First-principles data

TiFeCoGe (F-43m), on the lattice of CrFeCoGe by DFT-r2SCAN → avg. NN distance r<sub>NN</sub> 2.457 angstrom, mean distance d<sub>avg</sub> of the 8 nearest atoms from the Ti site 2.457 angstrom
monoclinic Au<sub>2</sub>HgSiS<sub>3</sub>Te (Cm, #8) by DFT-PBEsol → density ρ 7.533 g/cm3, avg. NN distance r<sub>NN</sub> 2.319 angstrom, unit cell dimension a 8.512 angstrom, unit cell dimension b 7.930 angstrom, c-axis lattice parameter 6.957 angstrom, conventional unit cell angle β 127.4 deg
monoclinic AlIn<sub>3</sub>S<sub>4</sub> (C2/m, #12), Cm order with 0% unlike pairs by DFT-r2SCAN (remark: doubtful: it includes the strain energy of another functional's geometry) → total energy with respect to the Pm-ordered phase 9.250 meV atom⁻¹
TaCoNiGa (P-42m) by DFT-HSE06 (remark: doubtful: it includes the strain energy of another functional's geometry) → formation energy -0.40 eV per atom
Hf5IrGa2 (I4/mmm) by vdW-DF-C09 → density of electronic states g(E) within roughly 0.2 eV on either side of the Fermi level 0.737 states/eV per atom
MnNiGe (P63/mmc), spins up-up-down-down by DFT-r2SCAN → net magnetization 0.00 μB per atom
hexagonal NaSrSb (P6<sub>3</sub>/mmc, #194), -0.5% uniaxial strain along [1-100] by AM05 → V/N 31.3 Å³ per atom
cubic Nb<sub>3</sub>Au (Pm-3n, #223) by optB88-vdW → density of electronic states g(E) within roughly 0.2 eV on either side of the Fermi level 1.463 states/eV per atom
tetragonal ScPt<sub>5</sub>As (P4/mmm, #123), on the lattice of ScPt5P by MACE-MPA-0 (machine-learned potential) → elastic constant C<sub>44</sub> 84.62 GPa, Hill-averaged Poisson ratio 0.361, aggregate compressional wave velocity V<sub>P</sub> 4.763 km/s, speed of sound (shear waves, polycrystal) 2.222 km/s, elastic Debye temperature θ<sub>D</sub> 297.0 K
Li4ZnP2 (R-3m) by DFT-PBEsol → conduction-band effective mass 0.56 m_0
AuI (Cmcm) by rev-vdW-DF2 → formation energy -0.17 eV per atom [lab value: AuI (P42/ncm): formation enthalpy = 0.2 kcal/mol, or 0.0043 eV/atom (298 K)]
hexagonal SiO<sub>2</sub> (P6<sub>3</sub>22, #182), -2.4% uniaxial strain along [11-20] by DFT-r2SCAN (remark: doubtful: the cells may differ in a second way, such as a distortion that only some of them made, so their differences needn't come from the stated change) → directionally averaged hole effective mass (harmonic mean) 1.977 m_0, energy relative to the unstrained structure -0.125 meV atom⁻¹, uniaxial stress (tension positive) -0.693 GPa
cubic NaAu<sub>3</sub>TiTe<sub>4</sub> (P-43m, #215) by DFT-PBEsol → V/N 29.4 Å³ per atom
C30H10F6N2O4S2 (P21/c), at 2 GPa by HSE06+D3(BJ) → V/N 9.9 Å³ per atom [lab value: C30H10F6N2O4S2 (P21/c) at ambient pressure: volume = 11.15 Å³/atom (296 K, diffraction)]
monoclinic C<sub>22</sub>H<sub>17</sub>N (C2, #5), at 2 GPa by rVV10 → V/N 8.5 Å³ per atom [lab value: C22H17N (C2) at ambient pressure: volume = 9.67 Å³/atom (133 K, diffraction)]
monoclinic YInN<sub>2</sub> (C2/m, #12) by SevenNet-l3i5+D3(BJ) (machine-learned potential) → G<sub>VRH</sub> 84.48 GPa, Young's modulus E in the Hill approximation 215.5 GPa, Hill-averaged Poisson ratio 0.276, aggregate compressional wave velocity V<sub>P</sub> 6.209 km/s, speed of sound (shear waves, polycrystal) 3.456 km/s, elastic Debye temperature θ<sub>D</sub> 480.0 K
rhombohedral Ti<sub>3</sub>VCrN<sub>5</sub> (R3m, #160) by DFT-r2SCAN → density of electronic states g(E) within roughly 0.2 eV on either side of the Fermi level 0.467 states/eV per atom, spin polarization near the Fermi level 16.29 %, maximum spin magnetic moment on a single atom 2.640 μ_B
rhombohedral Nb<sub>3</sub>WSe<sub>6</sub> (R3, #146) by PET-OMAD-S (machine-learned potential) (remark: doubtful: it relaxed to a cell whose proportions differ from the given one's by over 8%) → lowest optical-branch frequency at the BZ center (negative for an imaginary mode) 90.66 cm-1
tetragonal Ta<sub>5</sub>Mn<sub>4</sub>Fe (P4/mmm, #123) by DFT-HSE06 → computed band gap 0.00 eV
Cs4CrSe4 (I-42m) by DFT-PBEsol → formation energy -0.94 eV per atom
rhombohedral Ti<sub>3</sub>Nb<sub>3</sub>Pt<sub>2</sub> (R32, #155) by DFT (LDA) → formation energy -0.60 eV per atom
orthorhombic ZrS<sub>3</sub> (Cmcm, #63) by HSE06+D3 → V/N 21.5 Å³ per atom
tetragonal Pt<sub>2</sub>CoNiAl<sub>4</sub> (P4mm, #99) by DFT-PBEsol → density of electronic states g(E) within roughly 0.2 eV on either side of the Fermi level 0.515 states/eV per atom
triclinic C<sub>18</sub>H<sub>4</sub>Cl<sub>4</sub>As<sub>4</sub>S<sub>4</sub> (P-1, #2), +1.5% uniaxial strain along [001] by r2SCAN+D3(BJ) → V/N 16.0 Å³ per atom
orthorhombic BaCuO<sub>2</sub> (Cmmm, #65), -0.8% uniaxial strain along [010] by DFT-r2SCAN → energy relative to the unstrained structure 0.703 meV atom⁻¹, uniaxial stress (tension positive) -1.847 GPa
orthorhombic CO<sub>2</sub> (Pbcn, #60) by HSE06+D3 → c-axis lattice parameter 5.966 angstrom, density ρ 1.560 g/cm3, avg. NN distance r<sub>NN</sub> 1.162 angstrom, distance from oxygen to the closest atom in its first coordination shell 1.162 angstrom, d<sub>max</sub> from O to its first coordination shell 1.162 angstrom [lab value: CO2 (solid, Pa-3): density = 1.56 g/cm³ (solid)]
hexagonal ReIr<sub>3</sub> (P6<sub>3</sub>/mmc, #194) by DFT-HSE06 → formation energy -0.16 eV per atom
triclinic C<sub>10</sub>HgMn<sub>2</sub>O<sub>10</sub> (P-1, #2), at 4.5 GPa by HSE06+BSE → binding energy E<sub>b</sub> of the lowest-energy direct exciton 1.007 eV, E<sub>opt</sub> (first bright exciton) 3.328 eV, 589 nm refractive index with excitonic contributions included 2.309
orthorhombic NiAl<sub>3</sub> (Pmmm, #47) by DFT-PBEsol → density of electronic states g(E) within roughly 0.2 eV on either side of the Fermi level 0.386 states/eV per atom, average v<sub>F</sub> 7.889 10⁵ m/s
tetragonal Sr<sub>2</sub>CuO<sub>2</sub>Cl<sub>2</sub> (I4/mmm, #139), +1% uniaxial strain along [110] by PET-OMat-S (machine-learned potential) → energy relative to the unstrained structure 0.741 meV atom⁻¹, uniaxial stress (tension positive) 1.287 GPa
tetragonal YC<sub>2</sub> (I4/mmm, #139), +1% uniaxial strain along [110] by PBEsol+SOC → V/N 13.6 Å³ per atom [lab value: unstrained YC2 (I4/mmm): volume = 13.95 Å³/atom (diffraction)]
rhombohedral Hf<sub>3</sub>Mn<sub>4</sub>Al (R-3m, #166) by LAK (remark: doubtful: it includes the strain energy of another functional's geometry) → formation energy 0.04 eV per atom